Calculated properties

Compound; Symmetry; Case; experimental value; Functional; Remark; Result
Ga₄NP₂As; P4̄m2, No. 115; -; -; HSE06; -; "calculated widest gap near the Fermi level 1.077 eV; calculated gap between filled and empty levels 1.077 eV"
AgCuAsO4; I-4; Pt substituting for Ag, 1 in 4; -; r2SCAN; -; "calculated widest gap near the Fermi level 0.206 eV; calculated gap between filled and empty levels 0.000 eV"
MgSnPAs; I2₁2₁2₁, No. 24; -; -; LMBJ; -; "calculated widest gap near the Fermi level 1.644 eV; calculated gap between filled and empty levels 1.644 eV"
2H β-CuCNS; -; -; band gap = 3.6 eV; optB86b-vdW; -; "calculated widest gap near the Fermi level 2.017 eV; calculated gap between filled and empty levels 2.017 eV"
Mn2InTaO6; R3; -; -; HSE06; -; "calculated widest gap near the Fermi level 3.705 eV; calculated gap between filled and empty levels 3.705 eV; largest spin moment on one atom 4.393 μB"
Al₄As₃Sb; I4̄2m, No. 121; P_As center (site 1 of 2), substituted fraction x = 1/15; -; GW (G0W0@r2SCAN); -; "calculated widest gap near the Fermi level 1.764 eV; calculated gap between filled and empty levels 1.764 eV"
Be₃ZnO₄; I4̄2m, No. 121; Al_Zn center, substituted fraction x = 1/4; -; PBEsol+D3(BJ); -; "calculated widest gap near the Fermi level 4.308 eV; calculated gap between filled and empty levels 0.000 eV"
Y3CuSiS7; P63; Cl substituting for S (site 1 of 3), 1 in 28; -; r2SCAN+SOC; -; "calculated widest gap near the Fermi level 2.014 eV; calculated gap between filled and empty levels 0.000 eV"
Cd₃Zn₅Te₈; R3m, No. 160; v_Te[0] center (site 1 of 8), periodic cell with 48 atoms; -; HISS; -; "calculated widest gap near the Fermi level 2.021 eV; calculated gap between filled and empty levels 2.021 eV"
Cs₂TlTiCl₆; R3̄, No. 148; -; -; PBEsol; -; "calculated widest gap near the Fermi level 2.312 eV; calculated gap between filled and empty levels 0.000 eV"
Zr₂Sn₂PtS₁₀; P3̄m1, No. 164; -; -; r2SCAN+D3(BJ); -; "calculated widest gap near the Fermi level 0.912 eV; calculated gap between filled and empty levels 0.912 eV"
wolframite-type ScNbO₄; -; Ce_Sc center, substituted fraction x = 1/4; undoped ScNbO4 (monoclinic wolframite-type, P2/c): band gap = 4.8 eV (powder, UV-vis diffuse reflectance); HSE06; -; "calculated widest gap near the Fermi level 3.306 eV; calculated gap between filled and empty levels 1.680 eV; net spin moment of the cell 1 μB; largest spin moment on one atom 0.968 μB"
mullite-type Bi₂Al₄O₉; -; S_O center (site 2 of 4), substituted fraction x = 1/18; -; HSE06; -; "calculated widest gap near the Fermi level 3.566 eV; calculated gap between filled and empty levels 3.566 eV"
Pb5SnS5Se; P3m1; -; -; DD-r2SCANH; -; "calculated widest gap near the Fermi level 0.731 eV; calculated gap between filled and empty levels 0.731 eV"
Sr₂FeO₃F; I4mm, No. 107; -; -; HSEsol; -; "calculated widest gap near the Fermi level 3.708 eV; calculated gap between filled and empty levels 3.708 eV; largest spin moment on one atom 4.038 μB"
InGaSe₂; Pmma, No. 51; -; -; HSE06+D3(BJ); -; "calculated widest gap near the Fermi level 1.472 eV; calculated gap between filled and empty levels 1.472 eV"
GaBiO₄; Cmmm, No. 65; -; -; B3PW91; -; calculated widest gap near the Fermi level 1.746 eV
Pb4SSe2Te; P-1; -; -; LDA; -; "calculated widest gap near the Fermi level 0.365 eV; calculated gap between filled and empty levels 0.365 eV"
Sn3O4; P21/c; Pt substituting for Sn (6-fold site), 1 in 12; Sn3O4 (P21/c): band gap = 2.61 eV (nanostructure, diffuse reflectance); optB88-vdW; -; "calculated widest gap near the Fermi level 1.373 eV; calculated gap between filled and empty levels 1.373 eV"
AgCrTiS₄; P2/m, No. 10; -; -; r2SCAN; -; "calculated widest gap near the Fermi level 0.349 eV; calculated gap between filled and empty levels 0.349 eV"
Y₂MnS₄; I4₁/amd, No. 141; La_Y center, substituted fraction x = 1/8; -; HSE06; -; "calculated widest gap near the Fermi level 2.180 eV; calculated gap between filled and empty levels 2.180 eV; net spin moment of the cell 20 μB; largest spin moment on one atom 4.550 μB"
CsYSnCl₆; P312, No. 149; -; -; TM; -; "calculated widest gap near the Fermi level 3.957 eV; calculated gap between filled and empty levels 3.957 eV"
Na₂AcSbTe₄; P2/m, No. 10; -; -; HSE06; -; "calculated widest gap near the Fermi level 1.267 eV; calculated gap between filled and empty levels 1.267 eV"
CsNaTiO₃; Cmcm, No. 63; H_O center (6-fold site), substituted fraction x = 1/18; -; RS-DDH; doubtful; calculated widest gap near the Fermi level 3.535 eV